According to HSE06+D3, GaBiS (C2/m, #12) has a mean atomic volume of 27.8 Å³ per atom. According to PBEsol, Nb2V2Pt (P2/m, #10) (superlattice with 1/1 periodicity) has a mean atomic volume of 15.2 Å³ per atom. At the r2SCAN level, ordered Ta0.5Nb0.5N (Pmm2, #25) (superlattice with 2/2 periodicity) shows a mean atomic volume of 11.4 Å³ per atom. At the rSCAN level, CuBS2 (I-42d) shows a mean atomic volume of 14.1 Å³ per atom. According to MACE-MPA-0 (machine-learned potential), KRbGd2Se2S2 (Pm, #6) (superlattice with 2/2 periodicity) has a mean atomic volume of 29.6 Å³ per atom. At the r2SCAN+rVV10 level, wurtzite ZnO (P63mc) shows a mean atomic volume of 11.7 Å³ per atom. As measured, ZnO (P63mc) has a volume of 11.90 Å³/atom (298 K, diffraction). According to PBEsol, TiW (Pm-3m, #221) has a mean atomic volume of 15.5 Å³ per atom. At the PBEsol level, CaCdGa3 (I-4m2, #119) shows a mean atomic volume of 20.5 Å³ per atom. At the HSE06 level, CsTmO2 (R-3m, #166) shows a mean atomic volume of 18.0 Å³ per atom. According to PET-OMat-S (machine-learned potential), Sr2MgGa7 (P-4m2, #115) has a mean atomic volume of 22.3 Å³ per atom. According to PET-OMat-S (machine-learned potential), Cs2CaMgSb2 (P-4m2) has a mean atomic volume of 40.6 Å³ per atom. According to r2SCAN, PtGe2 (Pnnm, #58) has a mean atomic volume of 17.7 Å³ per atom. Experiment gives it a volume of 17.39 Å³/atom (diffraction). At the SevenNet-l3i5 (machine-learned potential) level, HfTiSe3 (P21/m) shows a mean atomic volume of 21.7 Å³ per atom. At the r2SCAN level, Rb2SrCaP2 (P-4m2, #115) shows a mean atomic volume of 35.2 Å³ per atom. According to PBEsol, Pd2AgHg (P4/mmm, #123) has a mean atomic volume of 16.3 Å³ per atom. According to BEEF-vdW, CuIrAl4 (Pmmn, #59) (superlattice with 2/2 periodicity) has a mean atomic volume of 16.8 Å³ per atom.